Simulation summary

We ran DFT-LDA on Sc4InN5 [Immm] (+2.4% uniaxial strain along [001]) and found that its mean electron effective mass is 0.28 m_e.
We ran PET-MAD-S 1.6 (machine-learned potential) on La5Pb3 [P6_3/mcm] (remark: without LO-TO splitting) and found that its highest zone-center phonon frequency is 119 cm-1.
When InGa2AlSb4 [R3m] (-3% uniaxial strain along [11-20]) is calculated with MACE-MPA-0 (machine-learned potential), the energy relative to the unstrained cell is 5.678 meV/atom and the uniaxial stress, positive in tension is -1.940 GPa.
We ran DFT (PBEsol) on Ta3W2C5 [R-3m] (+5.4% shear strain between [1-100] and [11-20]) and found that its density of states within about 0.2 eV of the Fermi level is 0.339 states/eV per atom, its energy relative to the unstrained cell is 21.49 meV/atom and its shear stress is 11.65 GPa.
We ran SevenNet-l3i5 (machine-learned potential) on Ge2SSe [P4/mmm] and found that its shear modulus (Hill average) is 32.26 GPa, its Young's modulus (Hill average) is 81.41 GPa, its elastic constant C11 is 98.04 GPa, its elastic constant C12 is 54.00 GPa, its elastic constant C13 is 19.40 GPa and its elastic constant C33 is 130.7 GPa.
When InGaAlP3 [P3m1] (-2.25% uniaxial strain along [1-100]) is calculated with RPBE, the volume is 23.1 Å³/atom.
We ran DFT (PBEsol) on NiAs-type AuSn (+2% uniaxial strain along [11-20]) (remark: without LO-TO splitting) and found that its highest zone-center phonon frequency is 162 cm-1.
When cubic VN is calculated with WC, the density of states at the Fermi level is 0.895 states/eV per atom and the mean Fermi velocity is 4.312 10⁵ m/s.
We ran PET-OMat-S (machine-learned potential) on Co3IrSi4 [R3] and found that its volume is 11.6 Å³/atom.
We ran PBE+D3 on B1 GaN and found that its volume is 9.7 Å³/atom. In experiments on GaN (P63mc), the volume is 11.52 Å³/atom (diffraction).
When BaFeO3 [Pm-3m] (+1.5% shear strain between [001] and [110]) is calculated with HSE06 hybrid DFT, the net magnetic moment is 0.80 μB/atom. Measurements on unstrained BaFeO3 (cubic perovskite, Pm-3m) find a saturation moment per atom of 0.7 μB (powder, in a saturating field, magnetisation).
When NbW3 [Cmmm] is calculated with DFT (PBEsol), the formation energy is -0.05 eV/atom.